{"formula": "Sn2C3Si3", "sg": "R3m", "xc": "PBE", "heat of formation [eV per atom]": 0.39}
{"formula": "MnCdC2O6", "sg": "R-3, #148", "xc": "r2SCAN+rVV10", "remark": "doubtful: it includes the strain energy of another functional's geometry", "heat of formation [eV per atom]": -1.69}
{"formula": "Li2CdZnF6", "sg": "R3", "case": "-1.5% biaxial strain in the (11-20) plane", "xc": "HSE06@PBE", "calculated minimum vertical band gap [eV]": 6.314}
{"formula": "LuScTa2Se8", "sg": "Cm, #8", "xc": "PBE", "distance from selenium to the closest atom in its first coordination shell [angstrom]": 2.344, "first-shell Se bond distance (max.) [angstrom]": 2.881}
{"formula": "Fe2AlO4 spinel", "sg": "Fd-3m, #227", "case": "+0.75% biaxial strain in the (111) plane", "xc": "CHGNet 0.3.0 (machine-learned potential)", "remark": "doubtful: the cells may differ in a second way, such as a distortion that only some of them made, so their differences needn't come from the stated change", "average volume per atom [Å³/atom]": 10.6}
{"formula": "In2SbI", "case": "ultrathin sheet", "xc": "vdW-DF-C09", "electron band mass [m_0]": 0.67}
{"formula": "CuIrAl", "sg": "Pmmm, #47", "xc": "r2SCAN", "DOS within ~0.2 eV of E_F [states/eV per atom]": 0.341, "Fermi velocity averaged over the Fermi surface [10⁵ m/s]": 8.379}
{"formula": "Sc3AlN4", "sg": "Cmmm, #65", "case": "-1% uniaxial strain along [001]", "xc": "CHGNet 0.3.0 (machine-learned potential)", "frequency of the lowest Γ-point optical mode (negative values denote imaginary frequencies) [cm-1]": -124.0}
{"formula": "MgRuAs2", "sg": "R3m, #160", "xc": "rev-vdW-DF2", "DOS within ~0.2 eV of E_F [states/eV per atom]": 0.910, "Fermi velocity averaged over the Fermi surface [10⁵ m/s]": 3.334}
{"formula": "zinc-blende gallium nitride", "sg": "F-43m, #216", "case": "+0.8% uniaxial strain along [001]", "xc": "GFN1-xTB (tight binding)", "remark": "without LO-TO splitting", "highest Γ-point phonon frequency [cm-1]": 408, "expt.": "unstrained GaN (F-43m): highest zone-centre phonon 552 cm⁻¹"}
{"formula": "MgZnO2", "sg": "P3m1", "case": "-3.6% biaxial strain in the (0001) plane", "xc": "PET-OMat-S (machine-learned potential)", "E_strain [meV per atom]": 25.39, "average in-plane normal stress (+ tensile, − compressive) [GPa]": -9.399}
{"formula": "SnSSe", "case": "ultrathin sheet", "xc": "PET-MAD-S 1.6+D3(BJ) (machine-learned potential)", "heat of formation [eV per atom]": -0.43}